Calculated properties

Os₂Al₂Si in #139 | DFT (r2SCAN) | B0 241 GPa
TlBa2TaNb2O10 in Cmcm | DFT (r2SCAN) | B0 93 GPa
CaYNiGa3 in Cm | DFT (r2SCAN) | B0 74 GPa
SrBiMgSbO₆ in #146 | r²SCAN+rVV10 | B0 122 GPa
CrNbN in P4/nmm | DFT (PBEsol) | B0 307 GPa
Cd₂Cr₃IrS₈ in #12 | DFT (r2SCAN) | B0 70 GPa
SrGeN₂ in #19 | DFT (PBEsol) | B0 116 GPa
K2MgAu9 in Pmmm | DFT (r2SCAN) | B0 80 GPa
NiGe(OH)₆ in #2 | r²SCAN+U | B0 92 GPa
Y₈Bi₅Ge₃Te₂₄ in #8 | r²SCAN+rVV10 | B0 30 GPa
Tm₆AgTe₂ in #189 | DFT (PBEsol) | B0 68 GPa
Cu₆AuO₈ in #10 | DFT (r2SCAN) | B0 116 GPa
Sn3(SO4)2(SeO4)4 in P-1 | r²SCAN+rVV10 | B0 38 GPa
Na2SiO3 in Cmc21 | DFT (r2SCAN) | B0 69 GPa
MgV2Si4O10(OH)F in P-1 | r²SCAN+U | B0 59 GPa
NaLa₄As₂Te₃ in #166 | DFT (r2SCAN) | B0 45 GPa
Zr₃Ti₃BBi₂ in #189 | DFT (r2SCAN) | B0 118 GPa
Ta₇Nb₁₂N₂₀ in #166 | DFT (r2SCAN) | B0 327 GPa
cubic perovskite NaMgF₃ | DFT (r2SCAN) | B0 79 GPa; vs lab value: NaMgF3 (perovskite, Pnma): bulk modulus 75.7 GPa (298 K, adiabatic, Voigt-Reuss-Hill average)
Sc₃GaO₆ in #11 | r²SCAN+rVV10 | B0 114 GPa
CaGaGeN₃ in #9 | DFT (r2SCAN) | B0 159 GPa
Sr₄Ag₃As₄ in #194 | DFT (PBEsol) | B0 51 GPa
Ni₅Ir₂Al₅Si₃ in #160 | DFT (r2SCAN) | B0 197 GPa
tetragonal BaCN₂ | r²SCAN+rVV10 | B0 67 GPa; vs lab value: bulk modulus 69 GPa (tetragonal, powder, 300 K, high-pressure synchrotron X-ray diffraction in diamond anvil cell)